{"compound": "Mg3Zn3GeS8", "space_group": "C2/m", "method": "DFT-PBEsol", "remark": "without LO-TO splitting", "highest optical phonon frequency at Γ [1/cm]": 340}
{"compound": "SC16 AsGa", "experiment": "AsGa (F-43m): highest zone-centre phonon 267.5 cm⁻¹ (zone-centre TO phonon)", "method": "DFT-r2SCAN", "remark": "without LO-TO splitting", "highest optical phonon frequency at Γ [1/cm]": 254}
{"compound": "C₅Mo₂Si₃", "space_group": "No. 160", "method": "DFT-PBEsol", "remark": "without LO-TO splitting", "highest optical phonon frequency at Γ [1/cm]": 788}
{"compound": "Al₆N₅P", "space_group": "No. 157", "system": "(0001) in-plane biaxial strain of +1.2%", "method": "DFT-r2SCAN", "remark": "without LO-TO splitting", "highest optical phonon frequency at Γ [1/cm]": 715}
{"compound": "GeN₈Si₃Zn₄", "space_group": "No. 1", "system": "external pressure of 1.5 GPa", "method": "DFT-r2SCAN", "remark": "without LO-TO splitting", "highest optical phonon frequency at Γ [1/cm]": 926}
{"compound": "CrNb₃", "space_group": "No. 123", "method": "DFT-r2SCAN", "remark": "without LO-TO splitting", "highest optical phonon frequency at Γ [1/cm]": 274}
{"compound": "Ba10CaLa", "space_group": "I4/mmm", "method": "MACE-MPA-0 (machine-learned potential)", "remark": "without LO-TO splitting", "highest optical phonon frequency at Γ [1/cm]": 107}
{"compound": "TlCdRhCl6", "space_group": "P312", "system": "+1% biaxial strain in the (10-10) plane, other dimensions held", "method": "DFT-r2SCAN", "remark": "without LO-TO splitting", "highest optical phonon frequency at Γ [1/cm]": 306}
{"compound": "Au₅Pt", "space_group": "No. 12", "system": "external pressure of 8 GPa", "method": "DFT-PBEsol", "remark": "without LO-TO splitting", "highest optical phonon frequency at Γ [1/cm]": 181}
{"compound": "HgTi₂", "space_group": "No. 139", "method": "DFT-r2SCAN", "remark": "without LO-TO splitting", "highest optical phonon frequency at Γ [1/cm]": 262}
{"compound": "Cd₃Se₃TeZn", "space_group": "No. 8", "system": "external pressure of 1.5 GPa", "method": "DFT-HSE06", "remark": "without LO-TO splitting", "highest optical phonon frequency at Γ [1/cm]": 201}
{"compound": "GeHfSe₄", "space_group": "No. 88", "system": "uniaxially strained by +2.4% along [100]", "method": "DFT-PBEsol", "remark": "without LO-TO splitting", "highest optical phonon frequency at Γ [1/cm]": 243}
{"compound": "Hg₃Se₂Te₂Zn", "space_group": "No. 38", "system": "in the Cd₃ZnSe₂Te₂ lattice", "method": "DFT-PBEsol", "remark": "without LO-TO splitting", "highest optical phonon frequency at Γ [1/cm]": 176}
{"compound": "PdTe2", "space_group": "P-3m1", "system": "-1% uniaxial strain along [11-20]", "method": "DFT-HSE06", "remark": "without LO-TO splitting", "highest optical phonon frequency at Γ [1/cm]": 190}
{"compound": "Se", "space_group": "No. 148", "experiment": "Se (P3221): highest zone-centre phonon 237 cm⁻¹ (Raman-active A1 mode)", "method": "r2SCAN+D3(BJ)", "remark": "without LO-TO splitting", "highest optical phonon frequency at Γ [1/cm]": 246}
{"compound": "Hg3ZnSe4", "space_group": "R3m", "method": "DFT-PBEsol", "remark": "without LO-TO splitting", "highest optical phonon frequency at Γ [1/cm]": 213}
{"compound": "Mg₅Te₆Zn", "space_group": "No. 162", "system": "uniaxially strained by +2% along [0001]", "method": "DFT-PBEsol", "remark": "without LO-TO splitting", "highest optical phonon frequency at Γ [1/cm]": 277}
{"compound": "BeCaSe₂", "space_group": "No. 8", "method": "DFT-PBEsol", "remark": "without LO-TO splitting", "highest optical phonon frequency at Γ [1/cm]": 609}
{"compound": "Lu₂O₂Pt", "space_group": "No. 139", "method": "SevenNet-l3i5 (machine-learned potential)", "remark": "without LO-TO splitting", "highest optical phonon frequency at Γ [1/cm]": 561}
{"compound": "MgO₆P₂", "space_group": "No. 12", "method": "HISS+SOC", "remark": "without LO-TO splitting", "highest optical phonon frequency at Γ [1/cm]": 1338}
{"compound": "LaCuSb", "space_group": "P63/mmc", "method": "PET-OMat-S (machine-learned potential)", "remark": "without LO-TO splitting", "highest optical phonon frequency at Γ [1/cm]": 208}
{"compound": "SrPd2Al3", "space_group": "P6/mmm", "method": "SevenNet-l3i5 (machine-learned potential)", "remark": "without LO-TO splitting", "highest optical phonon frequency at Γ [1/cm]": 330}
{"compound": "Ni₅Pt", "space_group": "No. 123", "system": "in the CoNi₅ lattice", "method": "MACE-MPA-0 (machine-learned potential)", "remark": "without LO-TO splitting", "highest optical phonon frequency at Γ [1/cm]": 307}
{"compound": "NiB4", "space_group": "R-3m", "method": "DFT-PBEsol", "remark": "without LO-TO splitting", "highest optical phonon frequency at Γ [1/cm]": 957}